KHC3O2 (P21/c): calculated and measured properties

Volume. Calculations give 12.77 Å³/atom with r²SCAN. In the lab it is 12.80 Å³/atom (293 K, diffraction).